1. WGe2 in I4/mmm, +0.5% uniaxial strain parallel to [110]: PET-MAD-S 1.6 (machine-learned potential) (remark: without LO-TO splitting) highest zone-center phonon frequency 264 cm⁻¹
2. ZrHf2S3Se3 in P3m1, lattice parameters set to ZrPt2S3Se3 values: r²SCAN+rVV10 calculated smallest direct gap 1.062 eV
3. Ge2Sn in Imm2: MS2 density of states within about 0.2 eV of the Fermi level 0.022 states/eV per atom
4. Y3ZnCd2In6 in C2/m: LDA (remark: doubtful: it includes the strain energy of another functional's geometry) energy of mixing from YZnIn2 and YCdIn2 in the P4/mmm structure 3.054 meV/atom
5. ErSF in P4/nmm: WC (remark: not the ground state) density of states within about 0.2 eV of the Fermi level 5.535 states/eV per atom, spin polarisation near the Fermi level -98.09 %, largest spin moment on one atom 2.719 μB
6. fergusonite LuNbO4: PBEsol (remark: without LO-TO splitting) highest zone-center phonon frequency 800 cm⁻¹
7. Hg3Te2I2 in I213: MS1 volume 37.9 Å³ per atom [expt.: Hg3Te2I2 (C2/c): volume 34.77 Å³/atom (diffraction)]
8. La2PSe in R-3m: r²SCAN+D3(BJ)-ATM density of states within about 0.2 eV of the Fermi level 0.386 states/eV per atom, mean Fermi velocity 6.161 10⁵ m/s
9. Hg2AlGa3Se4 in Cm: GW (G0W0@PBEsol) (remark: doubtful: the cells may differ in a second way, such as a distortion that only some of them made, so their differences needn't come from the stated change) calculated band gap 1.89 eV
10. LiAlS2 in I-42d: r2SCAN hole mass (harmonic mean over directions) 0.757 m_e
11. Sn3Ge2C in I-4m2, -1% uniaxial strain parallel to [001]: PET-OMAD-S (machine-learned potential) lowest optical phonon at the zone centre (negative if imaginary) 43.87 cm⁻¹
12. Ti3Ir2Pd in P4/mmm: r2SCAN lattice constant a 2.899 Å, lattice constant c 10.77 Å, density 11.64 g/cm³, mean distance to the nearest neighbour 2.705 Å
13. Ag2TeF6 in P-31m: HSE06 (remark: without LO-TO splitting) highest zone-center phonon frequency 511 cm⁻¹
14. MgZn4Te4S in I-4: LDA formation energy -0.57 eV per atom
15. CaB2HfO6 in R-3c, (0001) biaxial strain, ε_∥ = -3.6%, ε_⊥ = 0: PBE0+SOC calculated smallest direct gap 7.790 eV
16. Sc2HfGa in P4/mmm: r2SCAN resistivity from phonons at 300 K (in the basal plane) 37.20 μΩ cm, resistivity from phonons at 300 K (along c) 86.12 μΩ cm, electron-phonon coupling constant λ 0.536, electrons' mean free path at 300 K 3.076 nm
17. Li4RaSb2 in R-3m, -0.5% biaxial strain in the (0001) plane: HSE06 strain normal to the (0001) plane 0.121 %
18. Zn2InNO2 in Cmc21: PBEsol elastic Debye temperature 373.4 K
19. KAuC2 in P42/mmc: PBEsol lowest optical phonon at the zone centre (negative if imaginary) 25.13 cm⁻¹, mean electronic relative permittivity 4.303, long-wavelength refractive index (mean over directions) 2.075, birefringence (extraordinary less ordinary index) -0.396
20. Tl2HSeBr in P21/m, (001) biaxial strain, ε_∥ = +2.4%, ε_⊥ = 0: PBEsol energy relative to the unstrained cell 3.298 meV/atom, mean in-plane stress, positive in tension 0.768 GPa
21. L10 MnPd, +3% strain along the [001] axis, no transverse cell relaxation: v2-sregTM density of states within about 0.4 eV of the Fermi level 0.419 states/eV per atom, largest spin moment on one atom 3.949 μB [expt.: unstrained MnPd (CuAuI type, P4/mmm): ordered moment 4.4 μB (for Mn, 298 K, neutron diffraction)]
22. tetragonal SrTiO3 in I4/mcm, +2% uniaxial strain parallel to [100]: r2SCAN calculated smallest direct gap 2.195 eV [expt.: unstrained SrTiO3 (perovskite, I4/mcm): band gap 3.26 eV (single crystal, 3 K, optical absorption)]
23. BaSrPdSi in R3m: PET-OMat-S (machine-learned potential) (remark: without LO-TO splitting) highest zone-center phonon frequency 257 cm⁻¹
24. Ni2GeO4 in Fd-3m, (001)-plane biaxial strain: +2%: rigid-ion Morse (force field) lowest optical phonon at the zone centre (negative if imaginary) 133.7 cm⁻¹